DFT results

monoclinic S6 Sb1 Si2 Tl1 (C2/c, no. 15) by r2SCAN+rVV10 → cell volume per atom 27.7 Å³ per atom
orthorhombic B1 Mn1 Pt1 (Cmcm, no. 63) by r²SCAN → cell volume per atom 11.6 Å³ per atom
NiFe2AsTe2 (P63/mmc) by r²SCAN → cell volume per atom 18.3 Å³ per atom
AuInTe2 (I-42d) by r2SCAN+rVV10 → cell volume per atom 32.9 Å³ per atom
monoclinic Al1 In1 O3 (C2/m, no. 12) by PBEsol → cell volume per atom 11.8 Å³ per atom
monoclinic ordered GaSb$_{0.125}$As$_{0.875}$ (C2, no. 5) by r²SCAN → cell volume per atom 23.4 Å³ per atom
orthorhombic Cs2 O3 Pb1 (Cmcm, no. 63) by HSEsol → cell volume per atom 21.6 Å³ per atom
KCu9MgMnSb4S13 (C2) by HSE06 → cell volume per atom 21.0 Å³ per atom
orthorhombic Ge1 La17 Sc1 Si18 Zn17 (Pmm2, no. 25) by LDA → cell volume per atom 20.9 Å³ per atom
monoclinic K1 Nb1 O2 (Cm, no. 8) by r²SCAN → cell volume per atom 13.2 Å³ per atom
rhombohedral Ca1 Mg1 O26 Zr12 (R-3, no. 148) by r2SCAN+rVV10 → cell volume per atom 11.6 Å³ per atom
Hf2ZnSb3 (P-4m2) by r²SCAN → cell volume per atom 22.1 Å³ per atom
monoclinic Cd2 In1 Mg5 Te8 Tl1 (P2$_{1}$/m, no. 11) by r²SCAN → cell volume per atom 34.6 Å³ per atom
tetragonal Ba1 Ge1 La1 Pd4 Si3 (P4/nmm, no. 129) by r²SCAN → cell volume per atom 20.1 Å³ per atom
tetragonal Ca2 N5 Sb2 Zr10 (I-4m2, no. 119) by r²SCAN → cell volume per atom 18.9 Å³ per atom
hexagonal B36 Sc1 V17 (P6/mmm, no. 191) by r²SCAN → cell volume per atom 7.9 Å³ per atom
SrMo2O7 (P-1) by r²SCAN → cell volume per atom 14.1 Å³ per atom
monoclinic Ba$_{2}$(SO$_{4}$)$_{2}$·H$_{2}$O (P2$_{1}$, no. 4) by r²SCAN → cell volume per atom 13.5 Å³ per atom
Li15MnPO7 (P1) by r²SCAN → cell volume per atom 10.0 Å³ per atom
trigonal lanthanum oxyselenide (P-3m1, no. 164) by r²SCAN → cell volume per atom 20.8 Å³ per atom [experiment: volume 20.44 Å³/atom (diffraction)]
CsBa4Ge5 (Cmcm) by r2SCAN+rVV10 → cell volume per atom 33.6 Å³ per atom
orthorhombic Ba5 Bi2 S2 (Cmc2$_{1}$, no. 36) by r2SCAN+rVV10 → cell volume per atom 40.8 Å³ per atom
Ti2NbAu2B4 (C2/m) by r²SCAN → cell volume per atom 11.8 Å³ per atom
cubic Bi1 In32 P31 (P-43m, no. 215) by r2SCAN+rVV10 → cell volume per atom 25.8 Å³ per atom